Simulation summary

Pb₂SiC [P6̄m2] was studied in DFT (LDA), where its cell volume per atom equals 24 A^3/atom.

Within DFT-PBEsol, CuIn₂Sn₂ [C2/c] (-1.5% uniaxial strain along [010]) is found to have a cell volume per atom of 23 A^3/atom.

Within rev-vdW-DF2, PbSnSSe [Amm2] (-2% uniaxial strain along [100]) is found to have a cell volume per atom of 26 A^3/atom.

Within PET-OMat-S (machine-learned potential), Mn₆Ga₂CN [P4/mmm] (-0.75% uniaxial strain along [001]) is found to have a cell volume per atom of 11 A^3/atom.

Within MACE-MPA-0 (machine-learned potential), PbHgSSe [P4/mmm] is found to have a cell volume per atom of 26 A^3/atom.

Within PET-OMAD-S (machine-learned potential), BaSnO₂ [P4mm] is found to have a cell volume per atom of 18 A^3/atom.

Mg₄SeTe₃ [P3m1] (+1.5% biaxial strain in the (0001) plane) was studied in vdW-DF-cx, where its cell volume per atom equals 33 A^3/atom.

InAl₂As₃ [P3m1] (-1% biaxial strain in the (0001) plane) was studied in GFN1-xTB (tight binding), where its cell volume per atom equals 23 A^3/atom.

Hf₄Zr₂C₃N₃ [Cm] (-2.4% biaxial strain in the (010) plane) was studied in DFT-PBE, where its cell volume per atom equals 12 A^3/atom.

Within DFT-PBEsol, Ba₃Ti₂ZrO₉ [Cmmm] is found to have a cell volume per atom of 13 A^3/atom.

Within DFT-PBE, MgCdSn₂O₄ [Pm] is found to have a cell volume per atom of 17 A^3/atom.

Within PBE+D3(BJ), zinc-blende GaAs [F4̄3m] (+1.5% biaxial strain in the (001) plane) is found to have a cell volume per atom of 24 A^3/atom. Measurements on unstrained GaAs (F-43m) find a volume of 22.59 Å³/atom (diffraction).